Calculated properties

Within r²SCAN, the Rb<sub>4</sub>NiO<sub>4</sub> (010) surface (C2/m, monoclinic) (6.3 Å thin film) is found to have an ionization potential of 1.25 eV.
Within PBEsol, LiBaInCl<sub>6</sub> (P312, trigonal) is found to have a calculated band gap of 3.70 eV.
A v<sub>Cd</sub><sup>×</sup> center (site 2 of 4) in MgCd<sub>4</sub>Hg<sub>3</sub>S<sub>8</sub> (P3m1, trigonal) (48-atom supercell, referenced to the pure elements) was studied in PBEsol (remark: doubtful), where its formation energy equals 3.82 eV.
A neutral Cu vacancy (site 2 of 3) in ZrCu7Al5 (Cm) (26-atom cell, from the pure elements) was studied in HSE06 (remark: doubtful: it includes the strain energy of another functional's geometry), where its formation energy equals 1.53 eV.
Within LDA, the BaCo<sub>2</sub>Ge<sub>2</sub> (100) surface (I4/mmm, tetragonal) (9.9 Å thin film) is found to have a work function of 3.98 eV.
Within r2SCAN+SOC, NbW<sub>3</sub> (Immm, orthorhombic) is found to have a volume of 16.3 Å³/atom.
tantalum hemicarbide (P-31m, trigonal) was studied in r²SCAN, where its volume equals 13.8 Å³/atom. In the lab, Ta2C (P-3m1) shows a volume of 13.77 Å³/atom (293 K, diffraction).
Within r²SCAN, Sr<sub>2</sub>MgPd<sub>4</sub>Si<sub>3</sub> (P-4m2, tetragonal) is found to have a density of states within about 0.4 eV of the Fermi level of 0.492 states/eV per atom.
Within r2SCAN+rVV10, ScTi2Ru3 (P4/mmm) is found to have a density of states within about 0.4 eV of the Fermi level of 0.389 states/eV per atom.
Within vdW-DF-C09, BaMgAu<sub>2</sub>Ga (I-4m2, tetragonal) (remark: doubtful: it includes the strain energy of another functional's geometry) is found to have a formation energy of -0.61 eV/atom.
Within HSE06, Cu substituting for Mg (10-fold site) in BaMg9Al3 (C2/m) (1 in 36) (remark: doubtful) is found to have a substitution energy of -0.13 eV.
Within LDA, a slab model of the (0001) surface of Ca<sub>2</sub>Mg<sub>4</sub>Zn (thickness t ≈ 15 Å (ordered-cell indices), Cd substitution at the outermost Mg sites) is found to have a density of states within about 0.2 eV of the Fermi level of 0.667 states/eV per atom.
SrRu<sub>2</sub>GeAs (I4mm, tetragonal) was studied in PET-OMAD-S (machine-learned potential), where its shear modulus (Hill average) equals 60.53 GPa, its Young's modulus (Hill average) equals 149.4 GPa, its elastic constant C11 equals 200.0 GPa, its elastic constant C12 equals 62.71 GPa, its elastic constant C13 equals 56.29 GPa and its elastic constant C33 equals 119.4 GPa.
MoMnIr<sub>2</sub> (P4/mmm, tetragonal) was studied in BEEF-vdW (remark: doubtful), where its density of states within about 0.4 eV of the Fermi level equals 0.677 states/eV per atom, its spin polarisation near the Fermi level equals -11.75 % and its largest spin moment on one atom equals 1.913 μB.
Within r²SCAN, a Bi<sub>Te</sub> center in Cu<sub>3</sub>VSe<sub>2</sub>Te<sub>2</sub> (Cmm2, orthorhombic) (1/8 substitution) is found to have a substitution energy of 1.74 eV.
A Ni<sub>Ag</sub> center (site 2 of 2) in Ba<sub>2</sub>Ag<sub>2</sub>Se<sub>3</sub> (P-1, triclinic) (1/8 substitution) was studied in PBEsol, where its substitution energy equals 1.05 eV.
A v<sub>Ni</sub><sup>×</sup> center (next to 8 Ni and 4 Sb) in HfNi<sub>6</sub>Sb (P4/mmm, tetragonal) (periodic cell with 32 atoms) was studied in r²SCAN, where its density of states within about 0.4 eV of the Fermi level equals 0.555 states/eV per atom.
Within PET-MAD-S 1.6 (machine-learned potential), a v<sub>Ir</sub><sup>×</sup> center (site 3 of 3) in Hf<sub>2</sub>Ir<sub>5</sub>Pt (Pbam, orthorhombic) (32-atom supercell, referenced to the pure elements) is found to have a formation energy of 2.73 eV.
trigonal ThCs2I6 (P-3m1) was studied in HSE06, where its volume equals 51.1 Å³/atom.
A v<sub>Ba</sub><sup>×</sup> center (14-fold site) in Ba<sub>4</sub>Ag<sub>2</sub>O (P2<sub>1</sub>/m, monoclinic) (periodic cell with 28 atoms) was studied in BLYP, where its density of states within about 0.4 eV of the Fermi level equals 0.647 states/eV per atom.
Within r²SCAN, the Pd<sub>2</sub>AuZn<sub>6</sub> (10-10) surface (P-62m, hexagonal) (19.1 Å thin film) is found to have a work function of 4.62 eV.
Within LDA, AgCuAsO<sub>4</sub> (I-4, tetragonal) is found to have a magnetic moment of 0.12 μB/atom.
Within LDA, Ti<sub>3</sub>VPdSi<sub>3</sub> (Pm, monoclinic) is found to have a density of states within about 0.4 eV of the Fermi level of 0.917 states/eV per atom.
Within PBEsol, Pb substituting for Mg in Mg3Pt3Al2 (P63/mcm) (1 in 12) is found to have a substitution energy of 0.89 eV.
The (001) surface of BiAsS3 (Pnma) (19.5 Å film) was studied in PBEsol, where its electron affinity equals 4.50 eV.
Within MACE-MPA-0 (machine-learned potential), a neutral Cu vacancy (site 1 of 4) in Cu6InSi (Pmm2) (32-atom cell, from the pure elements) is found to have a formation energy of 0.60 eV.
the 2H-silver aluminate (10-10) surface (10.0 Å thin film) was studied in PBEsol, where its ionization potential equals 5.27 eV.
the Ti<sub>4</sub>GeC<sub>2</sub>Bi (11-20) surface (P-6m2, hexagonal) (7.9 Å thin film) was studied in r2SCAN+SOC (remark: doubtful: it includes the strain energy of another functional's geometry), where its surface energy equals 1.72 J/m2.
Within LDA, an In<sub>Tl</sub> center in Li<sub>5</sub>Tl<sub>2</sub> (R-3m, rhombohedral) (1/8 substitution) (remark: doubtful: it includes the strain energy of another functional's geometry) is found to have a substitution energy of -0.05 eV.
Within HISS+SOC, KBiSeTe (R3m, rhombohedral) is found to have a calculated smallest direct gap of 1.196 eV.
Within WC, Ba3FeTa2O9 (P-3m1) is found to have a density of states within about 0.4 eV of the Fermi level of 0.206 states/eV per atom, a spin polarisation near the Fermi level of -99.97 % and a largest spin moment on one atom of 3.671 μB.
A slab model of the (010) surface of Hf<sub>4</sub>O (ca. 14 Å thick, outermost hafnium exchanged for titanium) was studied in HSE12s, where its magnetic moment equals 0.31 μB/atom.